First-principles data

rhombohedral PbMgSe2 (R-3m) / HSE06 / calculated minimum vertical gap between the valence and conduction bands: 1.31 eV / calculated band gap in the presence of spin-orbit coupling: 0.49 eV
hexagonal Sm6Os5Be7 (P63/mcm) / r²SCAN (remark: 4f moments left out) / magnetization M: 0.00 μB/atom
rhombohedral ordered Sn0.875Ge1.125O3 (R3) / r²SCAN / crystallographic density Dx: 5.09 g/cm³ / ΔE vs. competing phases: 11 meV atom⁻¹ / cohesive energy (E_coh): 4.80 eV per atom
orthorhombic Na2NiO3 (Fddd) / r²SCAN+U / formation energy per atom: -1.30 eV per atom
triclinic Na8Ba3SrMg4(PO4)8 (P-1) / HSE06 / calculated VBM–CBM gap: 7.08 eV
monoclinic Sc6O5F8 (Cm) / r²SCAN+rVV10 / crystallographic density Dx: 2.71 g/cm³ / ΔE vs. competing phases: 138 meV atom⁻¹ / cohesive energy (E_coh): 6.49 eV per atom
Y2NiRhSb2 (I-42d) / r²SCAN / formation energy per atom: -1.01 eV per atom
tetragonal ReAlSi (I4mm) / GGA-PBEsol / volume per atom: 13.4 Å3/atom
orthorhombic TmZrGa4(011) surface (Imm2) / r²SCAN / specific surface energy: 1.27 J/m2
monoclinic KPd11Ag24 (Cm) / r²SCAN / crystallographic density Dx: 10.44 g/cm³ / ΔE vs. competing phases: 53 meV atom⁻¹ / cohesive energy (E_coh): 3.21 eV per atom / electronic density of states at the Fermi level N(EF): 0.31 per eV per atom
hexagonal CaNi3B2 (P6/mmm) / GGA-PBEsol / B0: 184 GPa
cubic ordered ZnSe0.25S0.75 (P-43m), P_S defect / the study of a defect (r²SCAN+rVV10, against HSE06's band edges) / E_f(defect) at EF = (EV + EC)/2 for the most favorable chemical potentials: 0.55 eV
hexagonal Y3Co8Ge (P63/mmc) / r²SCAN / magnetization M: 0.83 μB/atom
Au3TaSe4 (P-43m), (100) surface / r²SCAN+rVV10 / IP: 4.69 eV
rhombohedral Ba2ZrNbO6 (R-3m) / HSE06 / calculated minimum vertical gap between the valence and conduction bands: 0.86 eV
monoclinic Mg21V2O24 (P2/m) / r²SCAN+U / crystallographic density Dx: 3.72 g/cm³ / ΔE vs. competing phases: 23 meV atom⁻¹
tetragonal MgAl2Te4(100) surface (I-4) / r²SCAN+rVV10 / specific surface energy: 0.57 J/m2
Ag2HgGeTeSe3 (Cm), (111) surface / r²SCAN+rVV10 / specific surface energy: 0.39 J/m2
orthorhombic CoNi2Si6(031) surface (Immm) / the study of adsorption in HSE06 (starting from r²SCAN's structures) / HSE06-calculated hydrogen adsorption energy ΔE_H: -0.11 eV / HSE06-calculated sulfur adsorption energy ΔE_S: -0.76 eV / ΔΔE_ads(H − S) from HSE06 hybrid DFT: 0.65 eV
monoclinic LiZr2N3(131) surface (C2/m) / r²SCAN / specific surface energy: 1.19 J/m2
LaYO3 (R-3), site: La1 / PBEsol, at the ground state's structure / estimated energy separation from the Ce³⁺ 5d state to the conduction band minimum: 0.56 eV
Rb2WO4 (I4/mmm) / r²SCAN / volume per atom: 16.0 Å3/atom [experiment: Rb2WO4 (C2/m): volume 20.38 Å³/atom (diffraction)]
CaMo2O7 (P21) / HSE06 / calculated minimum vertical gap between the valence and conduction bands: 5.29 eV / calculated band gap in the presence of spin-orbit coupling: 5.28 eV / crystallographic density Dx: 3.00 g/cm³ / ΔE vs. competing phases: 47 meV atom⁻¹
Fe3Al2Si3 (P-1), neutral Fe vacancy / r²SCAN / vacancy-induced Δμ_tot: 0.00 μB